Formula & Symmetry & System & Method & Result & measured \\
\hline
CoCuIn & I4mm & at 8 GPa & r2SCAN & lattice constant a 2.990 Å; lattice constant c 8.843 Å; density 9.970 g/cm³; mean distance to the nearest neighbour 2.512 Å; shortest distance from Cu to its first shell of neighbours 2.459 Å; longest distance from Cu to its first shell of neighbours 3.166 Å & - \\
hexagonal SnTi₃ & - & - & r2SCAN & lattice constant a 5.891 Å; lattice constant c 4.753 Å; density 6.099 g/cm³; mean distance to the nearest neighbour 2.916 Å & a = 5.93, c = 4.77 Å (DO19), density 6 g/cm³ \\
Na2ScBiSe2S2 & P2/m & - & HSE06 & lattice constant a 6.958 Å; lattice constant b 3.979 Å; lattice constant c 7.220 Å; density 4.595 g/cm³; mean distance to the nearest neighbour 2.756 Å; β of the conventional cell 109.3 ° & - \\
Pb₂STe & R3m, #160 & biaxially strained by -1% in the (0001) plane & r2SCAN & lattice constant a 4.378 Å; lattice constant c 87.39 Å; density 7.884 g/cm³; mean distance to the nearest neighbour 3.077 Å; shortest distance from Te to its first shell of neighbours 3.220 Å; longest distance from Te to its first shell of neighbours 3.228 Å & - \\
SrBaNH & Cm, #8 & biaxially strained by -1% in the (010) plane & r2SCAN & lattice constant a 6.580 Å; lattice constant b 11.48 Å; lattice constant c 6.654 Å; density 4.756 g/cm³; mean distance to the nearest neighbour 2.628 Å; shortest distance from N to its first shell of neighbours 2.552 Å & - \\
Ca2Fe2Pb2C & C2/m & -4.5% biaxial strain in the (001) plane & r2SCAN & lattice constant a 10.86 Å; lattice constant b 4.032 Å; lattice constant c 7.461 Å; density 7.544 g/cm³; mean distance to the nearest neighbour 2.246 Å; shortest distance from C to its first shell of neighbours 1.745 Å & - \\
rock-salt LaN & Fm-3m & at 3 GPa & r2SCAN & lattice constant a 5.267 Å; density 6.951 g/cm³; mean distance to the nearest neighbour 2.634 Å; shortest distance from N to its first shell of neighbours 2.634 Å; longest distance from N to its first shell of neighbours 2.634 Å; change in volume -2.151 % & LaN (Fm-3m) at ambient pressure: density 6.73 g/cm³; LaN (NaCl type, Fm-3m) at ambient pressure: a = 5.3 Å \\
NbS₂ & P6₃/mmc, #194 & initial structure: P63/mmc & r2SCAN+D3(BJ) & lattice constant a 3.351 Å; lattice constant c 23.57 Å; density 4.549 g/cm³; mean distance to the nearest neighbour 2.472 Å; shortest distance from Nb to another atom 2.468 Å & NbS2 (phase not stated): density 4.6 g/cm³ \\
PtNi6Ge & P-6m2 & spins alternating (0001) planes & PBEsol & lattice constant a 5.025 Å; lattice constant c 4.140 Å; density 11.37 g/cm³; mean distance to the nearest neighbour 2.488 Å & - \\
ZnMnAsO & P4/nmm & spins parallel & PBEsol & lattice constant a 3.898 Å; lattice constant c 9.076 Å; density 5.086 g/cm³; mean distance to the nearest neighbour 2.249 Å & - \\
C₆H₁₄Fe₂N₄O₄S₂ & P-1, #2 & - & HSE06+D3 & lattice constant a 5.075 Å; lattice constant b 7.746 Å; lattice constant c 9.300 Å; density 1.825 g/cm³; mean distance to the nearest neighbour 1.188 Å & a = 5.002, b = 7.956, c = 9.471 Å (single crystal, single-crystal X-ray diffraction, on the paper's own axes) \\
W6PtRh & P4/mmm & at 3 GPa & r2SCAN & lattice constant a 3.949 Å; lattice constant c 7.897 Å; density 18.89 g/cm³; mean distance to the nearest neighbour 2.785 Å; shortest distance from Pt to its first shell of neighbours 2.793 Å; longest distance from Pt to its first shell of neighbours 2.802 Å & - \\
21R-SiC & R3m & at 2 GPa & r2SCAN & lattice constant a 3.069 Å; lattice constant c 52.70 Å; density 3.252 g/cm³; mean distance to the nearest neighbour 1.879 Å; shortest distance from C to its first shell of neighbours 1.878 Å; longest distance from C to its first shell of neighbours 1.887 Å & SiC (21R, R3m) at ambient pressure: a = 3.08, c = 52.89 Å; SiC (hexagonal, P63mc) at ambient pressure: density 3.21 g/cm³ (293 K) \\
Ti2NbWC3 & Cm & -1.2% biaxial strain in the (001) plane & r2SCAN & lattice constant a 9.998 Å; lattice constant b 3.048 Å; lattice constant c 5.356 Å; density 8.451 g/cm³; mean distance to the nearest neighbour 2.109 Å; shortest distance from C to its first shell of neighbours 2.091 Å & - \\
Ga₁₂W & Im-3, #204 & - & PBEsol & lattice constant a 7.571 Å; density 7.808 g/cm³; mean distance to the nearest neighbour 2.753 Å & - \\
SiP₂O₇ & P6₃/m, #176 & biaxially strained by -1% in the (0001) plane & PBEsol & lattice constant a 4.692 Å; lattice constant c 12.09 Å; density 2.912 g/cm³; mean distance to the nearest neighbour 1.549 Å; shortest distance from P to its first shell of neighbours 1.520 Å; longest distance from P to its first shell of neighbours 1.569 Å & unstrained SiP2O7 (AIII, monoclinic, P21/c): density 3.046 g/cm³ (single crystal, X-ray density, X-ray diffraction) \\
C₁₀H₉N₃ & P-1, #2 & 1.5 GPa & HSE06+D3 & lattice constant a 7.352 Å; lattice constant b 7.778 Å; lattice constant c 8.165 Å; density 1.429 g/cm³; mean distance to the nearest neighbour 1.149 Å; shortest distance from N to its first shell of neighbours 1.157 Å & C10H9N3 (P-1): a = 8.008, b = 8.161, c = 8.197 Å (single crystal, 200 K, single-crystal X-ray diffraction, on the paper's own axes) \\
Zr₂HfBa₃P₆ & C2/m, #12 & - & r2SCAN & lattice constant a 6.897 Å; lattice constant b 11.95 Å; lattice constant c 7.595 Å; density 5.338 g/cm³; mean distance to the nearest neighbour 2.814 Å; β of the conventional cell 107.6 ° & - \\
Ti2NbSb & Ama2 & -1.5% biaxial strain in the (001) plane & r2SCAN & lattice constant a 5.158 Å; lattice constant b 7.210 Å; lattice constant c 7.608 Å; density 7.287 g/cm³; mean distance to the nearest neighbour 2.670 Å; shortest distance from Ti to its first shell of neighbours 2.579 Å & - \\
6R-TaSe₂ & - & 3 GPa & r2SCAN+D3(BJ) & lattice constant a 3.429 Å; lattice constant c 36.49 Å; density 9.089 g/cm³; mean distance to the nearest neighbour 2.575 Å; shortest distance from Se to its first shell of neighbours 2.573 Å; longest distance from Se to its first shell of neighbours 2.580 Å & TaSe2 (6R, R3m) at ambient pressure: a = 3.455 Å; TaSe2 (α) at ambient pressure: density 8.6 g/cm³ \\
CuRh₈ & I4/mmm, #139 & 16 GPa & r2SCAN & lattice constant a 7.895 Å; lattice constant c 3.728 Å; density 12.67 g/cm³; mean distance to the nearest neighbour 2.628 Å; shortest distance from Rh to its first shell of neighbours 2.628 Å; longest distance from Rh to its first shell of neighbours 2.640 Å & - \\
Lu₂SSe₂ & Immm, #71 & uniaxial [001] strain of -2% & r2SCAN & lattice constant a 3.903 Å; lattice constant b 5.581 Å; lattice constant c 11.78 Å; density 6.991 g/cm³; mean distance to the nearest neighbour 2.728 Å; shortest distance from Lu to its first shell of neighbours 2.696 Å & - \\
Zn₂PdY₃ & P4/mmm, #123 & uniaxial [001] strain of +1.2% & r2SCAN & lattice constant a 3.533 Å; lattice constant c 10.70 Å; density 6.263 g/cm³; mean distance to the nearest neighbour 3.052 Å; shortest distance from Zn to its first shell of neighbours 3.064 Å; longest distance from Zn to its first shell of neighbours 3.577 Å & - \\
CoFe₂Ge & P4/mmm, #123 & - & PBEsol & lattice constant a 3.477 Å; lattice constant c 3.743 Å; density 8.928 g/cm³; mean distance to the nearest neighbour 2.458 Å & - \\